First-principles data

Formula & Space group & System & lab value & Theory & Remark & Result \\
\hline
ZnMn4Se2Te3 & I-4m2 & - & - & r²SCAN & - & maximum local spin moment 4.484 Bohr magnetons \\
Mn2CrTe6 & C2/m & - & - & HSE06 & - & maximum local spin moment 3.948 Bohr magnetons \\
Cu2CoI4 & Fmm2 & +2.25% biaxial strain in the (001) plane, other dimensions held & - & GGA-PBEsol & - & maximum local spin moment 2.115 Bohr magnetons; median optical transition energy 1.762 eV; strain energy per atom 4.270 meV/atom; average in-plane normal stress (+ tensile, − compressive) 1.056 GPa \\
BaEr$_{2}$CuO$_{5}$ & Immm, no. 71 & - & - & HSE06 & - & maximum local spin moment 2.969 Bohr magnetons \\
MgLa$_{2}$FeO$_{6}$ & C2/m, no. 12 & - & - & HSE06 & - & maximum local spin moment 1.962 Bohr magnetons \\
H$_{8}$Mn$_{3}$P$_{2}$O$_{12}$ & P2$_{1}$/c, no. 14 & - & - & PBEsol+U & not the ground state & maximum local spin moment 4.667 Bohr magnetons \\
Hf2TiCrN4 & Imma & Imma order with 62% unlike pairs & - & HSE06 & - & maximum local spin moment 2.537 Bohr magnetons \\
SrMg$_{2}$NiF$_{8}$ & P2/m, no. 10 & spins up-up-down & - & HSE06 & - & maximum local spin moment 1.767 Bohr magnetons; energy relative to the FM-initialized state -0.178 meV per Ni atom \\
MnPt$_{3}$O$_{8}$ & R$\bar{3}$m, no. 166 & - & - & rev-vdW-DF2 & - & maximum local spin moment 2.810 Bohr magnetons; median optical transition energy 4.104 eV \\
cubic LaCoO$_{3}$ & - & - & - & r²SCAN & doubtful & maximum local spin moment 1.548 Bohr magnetons \\
BaVO2H & P4/mmm & - & - & HSE06 & - & maximum local spin moment 1.791 Bohr magnetons \\
RaVF6 & R-3m & - & - & PBEsol+SOC & - & maximum local spin moment 0.950 Bohr magnetons; maximum absolute site-resolved orbital moment m$_{orb}$ 0.078 Bohr magnetons \\
AmO$_{2}$ & I4$_{1}$/amd, no. 141 & - & - & r²SCAN & - & maximum local spin moment 5.370 Bohr magnetons \\
Ba$_{2}$NbMoO$_{6}$ & Fm$\bar{3}$m, no. 225 & at 10 GPa & - & OFR2 & not the ground state; doubtful & maximum local spin moment 0.320 Bohr magnetons \\
CuSiO$_{3}$ & Pmma, no. 51 & -2.4% biaxial strain in the (001) plane & - & mBEEF & not the ground state & maximum local spin moment 0.712 Bohr magnetons \\
Co$_{2}$PdSiO$_{4}$ & Fmm2, no. 42 & +1.5% biaxial strain in the (001) plane & - & LDA+U & - & maximum local spin moment 2.602 Bohr magnetons \\
TaMnIr$_{6}$ & P4/mmm, no. 123 & spins 120° spiral & - & GGA-PBEsol & - & maximum local spin moment 2.869 Bohr magnetons \\
CuSiF$_{6}$ & P$\bar{1}$, no. 2 & on the lattice of CuGeF6 & - & r²SCAN & - & maximum local spin moment 0.825 Bohr magnetons \\
CdLa2MnO6 & R-3 & on the lattice of MgLa2MnO6 & - & vdW-DF-cx & - & maximum local spin moment 2.496 Bohr magnetons \\
ScMnCl5 & C2/c & spins 90° spiral & - & LDA+U & doubtful: it relaxed to a cell whose proportions differ from the given one's by over 8% & maximum local spin moment 4.514 Bohr magnetons; ΔE vs. the calculation with initially parallel spins -1.549 meV per Mn atom \\
TiMnO$_{3}$-II & - & - & ordered moment 3.9 μB (for Mn, at 2 K, by neutron diffraction) & GGA-PBEsol & - & maximum local spin moment 4.068 Bohr magnetons \\
Eu2ZnH6 & P-3m1 & - & - & HSEsol & - & maximum local spin moment 6.706 Bohr magnetons \\
Ba$_{2}$UNiO$_{6}$ & Fm$\bar{3}$m, no. 225 & - & - & r²SCAN & - & maximum local spin moment 1.629 Bohr magnetons \\
CuFeO$_{2}$ & P6$_{3}$/mmc, no. 194 & spins parallel & CuFeO2 (delafosite, R-3m): ordered moment 4.4 μB (for Fe) & WC & - & maximum local spin moment 1.021 Bohr magnetons \\